Mo2IrCo2Pt3 [Pmm2] by PET-OMat-S (machine-learned potential) → atomic volume 14.3 Å³/atom
Y2NiGe3 [P6/mmm] by DFT (r2SCAN) → atomic volume 19.6 Å³/atom
Mn2Ga5 [P4/mbm], -4.5% biaxial strain in the (001) plane by DFT (r2SCAN) → net magnetic moment μ 0.70 Bohr magnetons per atom [experiment: unstrained Mn2Ga5 (P4/mbm): saturation moment per atom = 0.3871 μB (magnetisation measurement)]
TiPt2Al [P4/mmm] by DFT (r2SCAN) (remark: without LO-TO splitting) → top zone-centre optical mode 336 cm^-1